Calculated properties

aluminum nitride (AlN) by optB88-vdW -> average volume per atom 10.6 Å³/atom; vs lab value: volume = 10.43 Å³/atom (diffraction)
skutterudite cobalt triantimonide by r²SCAN+D4 -> average volume per atom 22.9 Å³/atom; vs lab value: volume = 23.05 Å³/atom (diffraction)
pyrite iron disulfide by r²SCAN+D4 -> average volume per atom 13.0 Å³/atom; vs lab value: volume = 13.24 Å³/atom (diffraction)
CsCl-type cesium bromide by r²SCAN+D4 -> average volume per atom 39.8 Å³/atom
chromium (Cr) in #229 by HSEsol -> average volume per atom 13.6 Å³/atom; vs lab value: volume = 11.99 Å³/atom (diffraction)
Bi₄GeTe₇ in #164 by PBE0 -> average volume per atom 34.8 Å³/atom
B1 potassium fluoride by rev-vdW-DF2 -> average volume per atom 19.0 Å³/atom; vs lab value: volume = 19.11 Å³/atom (diffraction)
indium hydroxide (In(OH)₃) in #148 by r²SCANh -> average volume per atom 9.0 Å³/atom
BaHo₂ZnO₅ in #62 by DFT-PBE -> average volume per atom 14.0 Å³/atom; vs lab value: volume = 13.87 Å³/atom (diffraction)
CsCeCdSe₃ in #63 by BLYP -> average volume per atom 37.7 Å³/atom; vs lab value: volume = 32.91 Å³/atom (153 K, diffraction)
sodium trihydrogen selenite (NaH₃Se₂O₆) in #14 by vdW-DF2 -> average volume per atom 12.7 Å³/atom
gallium tribromide (GaBr₃) in #14 by BLYP (remark: it relaxed far from the starting structure) -> average volume per atom 171.9 Å³/atom; vs lab value: volume = 32.76 Å³/atom (diffraction)
Ba₂V₄Te₃O₁₈ in #15 by DFT (r2SCAN) -> average volume per atom 15.3 Å³/atom; vs lab value: volume = 15.09 Å³/atom (293 K, diffraction)
iron pyroborate (Fe₂B₂O₅) in #2 by vdW-DF-cx -> average volume per atom 9.5 Å³/atom
europium(II,III) sulfide (Eu₃S₄) in #220 by rVV10 -> average volume per atom 22.8 Å³/atom; vs lab value: volume = 22.14 Å³/atom (diffraction)
Ba(IO₃)₂·H₂O in #15 by RPBE -> average volume per atom 18.3 Å³/atom; vs lab value: volume = 14.91 Å³/atom (diffraction)